* platinum sulfide PtS2, two-dimensional (2D) nanosheet, +2.4% in-plane biaxial strain: HSE06@PBE electron affinity χ 4.6 eV
* strontium lead titanium oxide SrPbTi2O6 (P4/mmm): GGA-PBEsol (remark: doubtful) electron effective mass 0.61 m_0
* tetragonal ZnF2: r²SCAN atomic volume 12 A^3/atom; vs experimental value: volume 11.55 Å³/atom (diffraction)
* NbSiC2 (P3m1): LAK density of states N(E) averaged over approximately E_F ± 0.4 eV 0.310 states/eV per atom
* ScInN2 (R-3m), at 2 GPa: GGA-PBEsol calculated lowest direct band-gap energy E_dir 2.515 eV
* cesium rubidium cobalt fluoride Cs2RbCo2F9 (P6_3/mmc): PBE+U net spin moment 0.6 μB per atom
* Pt2AgZn (P4/mmm): DFT-LDA density of states N(E) averaged over approximately E_F ± 0.2 eV 0.323 states/eV per atom, Fermi velocity averaged over the Fermi surface 9.407 10⁵ m/s
* chromium molybdenum oxide CrMo3O12 (Pm), -0.5% uniaxial strain parallel to [010]: rVV10 hole effective mass m_h* harmonically averaged over directions 1.831 m_0, strain-induced change in total energy 0.150 meV/atom, uniaxial tensile stress (negative in compression) -0.889 GPa
* Gd3Ag2Al7 intermetallic (R-3m): PBE+U net spin moment 1.9 μB per atom
* AlScSi2O7 (C2): HSE calculated lowest direct band-gap energy E_dir 6.695 eV
* HgSO4 (Pmn2_1): SevenNet-l3i5 (machine-learned potential) Hill shear modulus 16.07 GPa, VRH Young's modulus 43.66 GPa
* In4Al2N3Sb3 (P3m1): GGA-PBEsol density of states N(E) averaged over approximately E_F ± 0.4 eV 0.211 states/eV per atom
* scandium bismuth iron oxide ScBiFe2O6 (R3), ferromagnetic: MS2 (remark: doubtful: it includes the strain energy of another functional's geometry) ΔE_f -1.9 eV atom⁻¹
* WMo7N8 (Cm), +3% biaxial strain in the (010) plane, other dimensions held: SevenNet-0 (machine-learned potential) strain-induced change in total energy 43.64 meV/atom, average in-plane stress (tensile positive) 20.79 GPa
* HFeS2 (Cmcm): GGA-PBEsol (remark: doubtful) lattice parameter along the a axis 3.338 Å, lattice parameter b 14.65 Å, lattice parameter c 4.368 Å, density 3.761 g/cm^3, average nearest-neighbour interatomic distance 1.919 Å, minimum first-shell distance around H 1.624 Å
* ordered Hf0.75Zr0.25O2 (P-42m), +0.5% uniaxial strain parallel to [001]: GGA-PBE strain-induced change in total energy 0.165 meV/atom, uniaxial tensile stress (negative in compression) 1.282 GPa